Simulation summary

compound, space group, system, method, remark, result, measured
Zr2SSeTe2, P3m1, +0.8% uniaxial strain along [11-20], r2SCAN+D3(BJ), -, lowest optical phonon at the zone centre (negative if imaginary) 20.50 cm⁻¹, -
La₃Y₃InGa₂Ge₃, C2, (001) plane strained biaxially by -3%, HSE06, -, "density of states within about 0.4 eV of the Fermi level 0.541 states/eV per atom; energy relative to the unstrained cell 23.91 meV/atom; mean in-plane stress, positive in tension -5.172 GPa", -
BaPbTe₂, R3̄m, -, PET-MAD-S 1.6 (machine-learned potential), -, volume 39.0 Å³/atom, -
SrGdO₄, Cm, cell parameters taken from SrLaO₄, HSE06, "doubtful: the cells may be in different spin or electronic states, so their differences needn't come from the stated change", net moment 1.00 μB/atom, -
Sb2SO6, C2/c, -0.75% biaxial strain in the (010) plane, r2SCAN, -, lattice constant a 13.15 Å; density 4.844 g/cm³; mean distance to the nearest neighbour 1.703 Å; shortest distance from Sb to its first shell of neighbours 1.981 Å; longest distance from Sb to its first shell of neighbours 2.159 Å; strain normal to the (010) plane 0.771 %, unstrained Sb2SO6 (phase not stated): density 4.89 g/cm³ (298 K)
TiAl₂, P6₂22, cell parameters taken from TiSi₂, HISS, -, density of states within about 0.2 eV of the Fermi level 0.597 states/eV per atom, -
In2O3, C2/m, -, HSE06, -, lattice constant a 13.69 Å; lattice constant b 3.292 Å; lattice constant c 8.283 Å; density 7.574 g/cm³; mean distance to the nearest neighbour 2.128 Å; β of the conventional cell 101.8 °, "In2O3 (cubic, Ia-3): density 7.12 g/cm³"
ordered Mg₀.₅Cd₀.₅I, P6₃/mmc, -, vdW-DF3-opt2, -, mean electron mass 0.38 m_e, -
ScSbNi₂O₆, R3, (112̄0) plane strained biaxially by -1.5%, r2SCAN, not the ground state, net moment 0.40 μB/atom, -
SnSiC, Cm, -, HSE06, -, density of states within about 0.2 eV of the Fermi level 0.220 states/eV per atom, -
zinc-blende GaAs, F-43m, -, PET-OMat-S+D3(BJ) (machine-learned potential), without LO-TO splitting, top optical phonon 264 cm-1, highest zone-centre phonon 267.5 cm⁻¹ (zone-centre TO phonon)
BaSrAu, P2/m, -, rVV10, -, density of states within about 0.4 eV of the Fermi level 0.830 states/eV per atom, -